Simulation summary

Experiment gives unstrained AlCo2Ti (Fm-3m) an ordered moment of 0.35 μB (for Co). According to r²SCAN, Heusler AlCo₂Ti (Fm3̄m, No. 225) (+3% uniaxial strain along [001]) has a density of states within about 0.2 eV of the Fermi level of 0.308 states/eV per atom, a mean Fermi velocity of 4.205 10⁵ m/s, a spin polarisation near the Fermi level of 98.34 %, a largest spin moment on one atom of 0.827 μB, an energy relative to the unstrained cell of 7.583 meV/atom and a uniaxial stress, positive in tension of 6.344 GPa. According to GGA-PBEsol, Pt₂Sn₃ (P2₁/m, No. 11) has a density of states within about 0.2 eV of the Fermi level of 0.337 states/eV per atom and an energy relative to the P63/mmc structure of 81.52 meV/atom. At the LDA level, TaNb4Ru5 (P2/m) (at 5 GPa) shows a density of states within about 0.2 eV of the Fermi level of 0.658 states/eV per atom. According to LDA, LaNi₄Si (Cmmm, No. 65) has a density of states within about 0.2 eV of the Fermi level of 0.616 states/eV per atom. According to HSEsol, CaIrPb2 (Cmcm) (-2% biaxial strain in the (001) plane) has a density of states within about 0.2 eV of the Fermi level of 0.365 states/eV per atom, an energy relative to the unstrained cell of 5.034 meV/atom and a mean in-plane stress, positive in tension of -1.860 GPa. At the r²SCAN level, GaGeV₂ (P6₃/mmc, No. 194) (remark: doubtful) shows a density of states within about 0.2 eV of the Fermi level of 0.836 states/eV per atom. According to r²SCAN, AgCu (P4/mmm, No. 123) has a density of states within about 0.2 eV of the Fermi level of 0.273 states/eV per atom. At the LDA level, Br₆MnRu (C2/m, No. 12) shows a density of states within about 0.2 eV of the Fermi level of 0.830 states/eV per atom, a spin polarisation near the Fermi level of -12.28 % and a largest spin moment on one atom of 4.138 μB. In the lab, unstrained Fe3Sn2 (rhombohedral, R-3m) shows an ordered moment of 2.02 μB (for Fe, 4.2 K). At the GGA-PBEsol level, Fe₃Sn₂ (R3̄m, No. 166) (+2% uniaxial strain along [0001]) shows a density of states within about 0.2 eV of the Fermi level of 0.537 states/eV per atom, a spin polarisation near the Fermi level of 10.28 %, a largest spin moment on one atom of 2.072 μB, an energy relative to the unstrained cell of 2.990 meV/atom and a uniaxial stress, positive in tension of 3.355 GPa. At the r²SCAN level, Co₂La (Fd3̄m, No. 227) (no spin) shows a density of states within about 0.2 eV of the Fermi level of 1.203 states/eV per atom. At the r²SCAN level, Mo₃Nb (Cmcm, No. 63) (remark: doubtful) shows a density of states within about 0.2 eV of the Fermi level of 0.451 states/eV per atom. According to LDA, Ni₆SnSr₂ (C2/m, No. 12) has a density of states within about 0.2 eV of the Fermi level of 0.911 states/eV per atom. At the rMS-RPBEl level, Ti2ScN (P63/mmc) (on the lattice of Zr2ScN) (remark: doubtful: the cells may be in different spin or electronic states, so their differences needn't come from the stated change) shows a density of states within about 0.2 eV of the Fermi level of 0.980 states/eV per atom. At the mBEEF level, Al₄W (I4/m, No. 87) shows a density of states within about 0.2 eV of the Fermi level of 0.492 states/eV per atom. At the mBEEF level, MgBiSeS (R3m) shows a density of states within about 0.2 eV of the Fermi level of 0.313 states/eV per atom and a mean Fermi velocity of 5.701 10⁵ m/s. According to r²SCAN, IrO₆Ru₂ (P3̄m1, No. 164) has a density of states within about 0.2 eV of the Fermi level of 0.345 states/eV per atom. At the r²SCAN level, white tin (Sn) (+2.4% uniaxial strain along [001]) shows a density of states within about 0.2 eV of the Fermi level of 0.446 states/eV per atom, a mean Fermi velocity of 12.86 10⁵ m/s and a uniaxial stress, positive in tension of 1.499 GPa. According to LAK, Pd4AuIn (C2/m) has a density of states within about 0.2 eV of the Fermi level of 0.374 states/eV per atom. According to WC, MoNb₃Ru₂ (P4/mmm, No. 123) (-1.5% uniaxial strain along [001]) (remark: doubtful: the k-mesh, or the interpolation on it, may be too coarse) has a density of states within about 0.2 eV of the Fermi level of 0.797 states/eV per atom. According to r2SCAN+D3(BJ)-ATM, Ge₂RuV₅ (P4̄m2, No. 115) has a density of states within about 0.2 eV of the Fermi level of 0.510 states/eV per atom. According to rMS-RPBEl, CoRe₃ (P6₃/mmc, No. 194) has a density of states within about 0.2 eV of the Fermi level of 0.906 states/eV per atom. At the AM05 level, InGa2AlP2N2 (P2) (-2% uniaxial strain along [010]) shows a density of states within about 0.2 eV of the Fermi level of 0.055 states/eV per atom. At the SCAN+rVV10 level, BNi₂ (I4/mcm, No. 140) (+6.75% shear strain between [001] and [100]) shows a density of states within about 0.2 eV of the Fermi level of 0.572 states/eV per atom. According to LDA (VWN), FeNiTe (P3̄m1, No. 164) has a density of states within about 0.2 eV of the Fermi level of 0.757 states/eV per atom, a spin polarisation near the Fermi level of -12.88 % and a largest spin moment on one atom of 2.348 μB. At the SCAN+rVV10 level, Hf₃InO (Cmcm, No. 63) (+3% biaxial strain in the (001) plane) shows a density of states within about 0.2 eV of the Fermi level of 0.501 states/eV per atom. At the OFR2 level, Pd7Al (Fm-3m) shows a density of states within about 0.2 eV of the Fermi level of 1.316 states/eV per atom. According to GGA-PBEsol, Al2Co5Ni (I4/mmm) has a density of states within about 0.2 eV of the Fermi level of 1.407 states/eV per atom, a spin polarisation near the Fermi level of -75.31 %, a largest spin moment on one atom of 1.300 μB and an orbital moment of the most magnetic element of 0.078 μB. According to revTPSS, HfInN₄Zr₄ (Cm, No. 8) has a density of states within about 0.2 eV of the Fermi level of 0.492 states/eV per atom. At the HISS level, Pt₃ReSi₄Y₂ (P4̄m2, No. 115) (+3% biaxial strain in the (001) plane) shows a density of states within about 0.2 eV of the Fermi level of 0.280 states/eV per atom, an energy relative to the unstrained cell of 26.07 meV/atom and a mean in-plane stress, positive in tension of 8.116 GPa. According to r²SCAN, ordered LaP₀.₈Sb₀.₂ (C2/m, No. 12) has a density of states within about 0.2 eV of the Fermi level of 0.096 states/eV per atom. According to vdW-DF3-opt2, HfPtSe₆Sn (P3m1, No. 156) (on the lattice of HfSnPtS6) has a density of states within about 0.2 eV of the Fermi level of 0.157 states/eV per atom. According to r²SCAN, La₂Sb₄Zn (P4̄m2, No. 115) has a density of states within about 0.2 eV of the Fermi level of 0.342 states/eV per atom.